Computed values

Crystal & Space group & measured & Method & Volume per atom [Å³/atom] \\
\hline
As2 Cd1 O6 & No. 162 & volume 10.91 Å³/atom (293 K, diffraction) & PET-MAD-S 1.6 (machine-learned potential) & 11.1 \\
Ba1 O1 Pb1 Sr2 & No. 123 & - & GGA-PBE & 30.0 \\
Sr2HfTiO6 & I4/m & - & r²SCAN & 12.8 \\
In6P3Sb2As & P31m & - & PET-OMAD-S+D3(BJ) (machine-learned potential) & 27.8 \\
BeNi & Pm-3m & - & GGA-PBEsol & 8.6 \\
Ti3SnO8 & R-3 & - & MACE-MPA-0 (machine-learned potential) & 10.2 \\
Nb3AlCN3 & Pmm2 & - & GGA-PBE & 10.5 \\
Al2Ga4P3As3 & P1 & - & GFN1-xTB (tight binding) & 22.6 \\
As1 Ga4 In2 P5 & No. 8 & - & GGA-PBEsol & 22.2 \\
Ca3 Sn1 Te4 & No. 221 & - & LDA & 30.7 \\
Bi4AsTe4Cl & C2/m & - & MACE-MPA-0+D3(BJ) (machine-learned potential) & 31.7 \\
Cd1 O2 Pd1 & No. 53 & - & GGA-PBE & 14.6 \\